Simulation summary

zinc silicon phosphide (Pna21, No. 33), under uniaxial strain of +1.5% in the [100] direction by PBEsol → V/N 18.9 A^3/atom
C7H5Br2NO2 (P-1), +3% uniaxial strain along [001] by rVV10 → V/N 12.0 A^3/atom; vs experiment: unstrained C7H5Br2NO2 (P-1): volume 12.35 Å³/atom (293 K, diffraction)
Bi1 Cs2 I6 In1 (R3, No. 146), +2.25% shear deformation between [1-100] and [0001] by B3LYP (remark: doubtful: the cells may differ in a second way, such as a distortion that only some of them made, so their differences needn't come from the stated change) → theoretical smallest direct gap 1.248 eV
C14H8O2 (P21/c, No. 14), 1 GPa by MS1 (remark: doubtful) → hole conductivity effective mass (directional harmonic mean) 2.389 mₑ
Ca2 Sb2 Sr2 Te1 (I4/mmm, No. 139) by r²SCAN → E_form -1.15 eV/atom
Ga1 La2 O2 (I4/mmm, No. 139) by HSEsol+SOC → theoretical E_gap 0.00 eV
CaAgTeCl (R-3m) by PET-MAD-S 1.6+D3(BJ) (machine-learned potential) → C44 17.09 GPa, Poisson's ratio (Voigt–Reuss–Hill average) 0.354
Cd1 Se5 Sn4 (I4/m, No. 87), under biaxial strain of -1.5% in the (001) plane by HSE06 → theoretical smallest direct gap 0.354 eV
Ag1 Bi3 O6 (P2/m, No. 10) by MGGAC (remark: doubtful) → hole conductivity effective mass (directional harmonic mean) 2.982 mₑ
TiSeS4 (P2/m), -3.6% biaxial strain in the (100) plane by LDA → median ħω of optical transitions 2.012 eV
ordered LiTaSe0.5S1.5 (P3m1, No. 156) by LDA → theoretical E_gap 0.64 eV
magnesium metasilicate (P21/c, No. 14), ε_biax = +3% in the (100) plane, all other strains zero by optB86b-vdW → m_e* 0.44 mₑ
alpha-quartz GeO2 (P3121) by DD-r2SCANH → theoretical smallest direct gap 7.551 eV; vs experiment: band gap 6.6 eV (hexagonal, quartz type)
In1 Pt2 Sc3 (P4/mmm, No. 123) by r²SCAN (remark: doubtful: the k-mesh, or the interpolation on it, may be too coarse) → B_0 70 GPa
Ag2 O6 W1 Zr1 (R3, No. 146) by r2SCAN+rVV10 → theoretical smallest direct gap 2.470 eV
Ca4 Hf1 O8 Pt1 (P2/m, No. 10), under biaxial strain of -3% in the (010) plane by PBEsol → median ħω of optical transitions 7.539 eV, ΔE vs. the undeformed cell 20.76 meV atom⁻¹, mean in-plane stress σ_∥ (positive = tensile) -8.738 GPa
ordered InHf0.5Zr0.5F5 (Cm, No. 8) by HSE06 → theoretical smallest direct gap 4.562 eV
Rh2 Si2 U1 (Fmmm, No. 69) by PBEsol → V/N 15.7 A^3/atom; vs experiment: Rh2 Si2 U1 (I4/mmm): volume 16.08 Å³/atom (diffraction)
K3 Se4 Ta1 (I-42m, No. 121) by HSEsol → theoretical E_gap 3.30 eV
Cu2 Mn1 Pt1 (I4/mmm, No. 139), ↑↑ spin arrangement by r²SCAN → net magnetization 1.08 μB per atom
ordered Ta0.5Nb0.5O2 (Pmn21, No. 31) by WC (remark: doubtful: it includes the strain energy of another functional's geometry) → E_form -2.64 eV/atom
Nb1 Pt2 W1 (Cmmm, No. 65) by PBEsol → aggregate shear-wave velocity V_S 2.835 km/s, Debye temperature (elastic) 378.1 K
Ge2 H2 O3 (R-3, No. 148) by r2SCAN+D3(BJ) → theoretical E_gap 4.90 eV
VPt3 (P63/mmc) by r²SCAN → B_0 260 GPa
Mo3 Se5 Te3 Ti1 (Cm, No. 8), ε_biax = +2.25% in the (100) plane, all other strains zero by OFR2 → electronic DOS in a window of about ±0.4 eV centered on the Fermi energy 0.409 states/eV per atom
Se4 Ta1 Te2 Ti2 (P3m1, No. 156), under biaxial strain of +1% in the (0001) plane by r2SCAN+D3(BJ) → perpendicular strain ε_⊥ along the (0001) normal -0.623 %
CaBi2S4 (I422) by evGW0@r2SCAN → theoretical E_gap 0.98 eV
Bi1 Cu1 O2 (R-3m, No. 166) by HSE06 → C13 92.14 GPa, C33 209.8 GPa, C44 11.55 GPa, Poisson's ratio (Voigt–Reuss–Hill average) 0.396, v_L (polycrystal) 4.395 km/s, aggregate shear-wave velocity V_S 1.824 km/s
Hf4 Ni1 Pb4 Pd7 (P-43m, No. 215) by HSE06 → electronic DOS in a window of about ±0.4 eV centered on the Fermi energy 0.301 states/eV per atom
τ-manganese aluminum (P4/mmm, No. 123) by r2SCAN-L → V/N 13.1 A^3/atom
Nb2 O8 V1 W1 (Cmmm, No. 65) by PBEsol (remark: not the ground state) → electronic DOS in a window of about ±0.4 eV centered on the Fermi energy 0.509 states/eV per atom, spin polarization near the Fermi level 13.73 %
Pd4 Si4 Zr3 (Immm, No. 71) by r2SCAN+rVV10 → E_form -0.96 eV/atom